First-principles data

TiNbCu2 (space group Pmm2), at 8 GPa | DFT (PBE) | unit-cell edge length a: 2.688 Å | b-axis lattice constant: 4.579 Å | length of lattice vector c: 4.594 Å | D_calc: 7.867 g/cm³ | average nearest-neighbor distance: 2.647 Å | d_min(Nb–first shell): 2.652 Å
titanium tungsten nickel silicide (Ti2WNiSi4) (space group Pm, no. 6), (100) plane strained biaxially by -2% | DFT (PBEsol) | unit-cell edge length a: 5.084 Å | b-axis lattice constant: 3.581 Å | length of lattice vector c: 5.964 Å | D_calc: 6.931 g/cm³ | average nearest-neighbor distance: 2.402 Å | d_min(Ni–first shell): 2.301 Å
indium gallium aluminum nitride (InGaAlN3) (space group Cm, no. 8), (010) plane strained biaxially by +1.2% | DFT (PBE) | unit-cell edge length a: 12.38 Å | b-axis lattice constant: 3.269 Å | length of lattice vector c: 7.949 Å | D_calc: 5.425 g/cm³ | average nearest-neighbor distance: 1.969 Å | d_min(Al–first shell): 1.871 Å
Ga5BN4As2 (space group P3m1) | DFT (r2SCAN) | unit-cell edge length a: 3.335 Å | length of lattice vector c: 16.80 Å | D_calc: 5.800 g/cm³ | average nearest-neighbor distance: 1.943 Å
sodium tin arsenide (NaSn2As2) (space group R-3m, no. 166), 3 GPa | DFT (PBEsol) | unit-cell edge length a: 3.943 Å | length of lattice vector c: 26.48 Å | D_calc: 5.732 g/cm³ | average nearest-neighbor distance: 2.720 Å | d_min(Na–first shell): 2.963 Å | maximum distance from Na to its first-shell neighbors: 2.963 Å; vs expt.: NaSn2As2 (R-3m) at ambient pressure: a = 4.006, c = 27.581 Å (diffraction)
YPtBi (yttrium platinum bismuth) (space group F-43m, no. 216) | DFT (PBE) | unit-cell edge length a: 6.745 Å | D_calc: 10.67 g/cm³ | average nearest-neighbor distance: 2.921 Å; vs expt.: a = 6.65 Å (half-Heusler, powder X-ray diffraction)
lithium manganese arsenide (LiMnAs) (space group P4/nmm, no. 129), +2% strain applied along the [110] axis | DFT (PBEsol) | unit-cell edge length a: 3.714 Å | length of lattice vector c: 6.324 Å | D_calc: 5.210 g/cm³ | average nearest-neighbor distance: 2.482 Å | d_min(Li–first shell): 2.660 Å | maximum distance from Li to its first-shell neighbors: 2.844 Å; vs expt.: unstrained LiMnAs (LiMnP type, P4/nmm): density 4.02 g/cm³ (measured density)
SiO2 (silicon(IV) oxide) (space group Pccn, no. 56) | DFT (PBEsol) | unit-cell edge length a: 4.734 Å | b-axis lattice constant: 8.095 Å | length of lattice vector c: 8.642 Å | D_calc: 2.410 g/cm³ | average nearest-neighbor distance: 1.616 Å; vs expt.: SiO2 (hexagonal): density 2650 kg/m³, or 2.65 g/cm³ (298 K)
ordered Hf0.25Ti0.75N (space group Cmmm, no. 65), (100) plane strained biaxially by +1% | DFT (r2SCAN) | unit-cell edge length a: 6.061 Å | b-axis lattice constant: 8.726 Å | length of lattice vector c: 3.093 Å | D_calc: 7.676 g/cm³ | average nearest-neighbor distance: 2.158 Å | d_min(Ti–first shell): 2.142 Å
AgMnVF6 (space group C2) | PBE+U | unit-cell edge length a: 16.16 Å | b-axis lattice constant: 9.355 Å | length of lattice vector c: 5.298 Å | β (conventional cell): 90.10 deg
lutetium manganese iron germanide (LuMn2Fe2Ge2) (space group P21212, no. 18) | DFT (PBE) | unit-cell edge length a: 6.784 Å | b-axis lattice constant: 7.543 Å | length of lattice vector c: 3.935 Å
NaLiNb2O6 (space group R3) | DFT (PBEsol) | unit-cell edge length a: 5.335 Å | length of lattice vector c: 13.80 Å | D_calc: 4.565 g/cm³ | average nearest-neighbor distance: 1.957 Å | d_min(Nb–first shell): 1.884 Å | maximum distance from Nb to its first-shell neighbors: 2.109 Å
Ag-Zn compound AgZn (space group P4/mmm, no. 123) | DFT (PBEsol) | unit-cell edge length a: 3.073 Å | length of lattice vector c: 3.201 Å | D_calc: 9.516 g/cm³ | average nearest-neighbor distance: 2.699 Å | d_min(Ag–first shell): 2.699 Å | maximum distance from Ag to its first-shell neighbors: 2.699 Å
ordered Sn0.4Ge0.6 (space group R-3m, no. 166), (0001) plane strained biaxially by +0.8% | DFT (PBE) | unit-cell edge length a: 4.369 Å | length of lattice vector c: 52.91 Å | D_calc: 5.188 g/cm³ | average nearest-neighbor distance: 2.609 Å | d_min(Sn–first shell): 2.680 Å | maximum distance from Sn to its first-shell neighbors: 2.882 Å
cesium chromium oxide (Cs6Cr2O7) (space group P21/c, no. 14) | PBE+U | unit-cell edge length a: 7.335 Å | b-axis lattice constant: 9.935 Å | length of lattice vector c: 12.37 Å | β (conventional cell): 125.4 deg
Mn3Ba2As2O2 (space group I-4m2, no. 119), -1% strain applied along the [110] axis | DFT (PBEsol) | unit-cell edge length a: 4.030 Å | length of lattice vector c: 19.96 Å | D_calc: 6.365 g/cm³ | average nearest-neighbor distance: 2.368 Å | d_min(Ba–first shell): 2.723 Å | maximum distance from Ba to its first-shell neighbors: 2.732 Å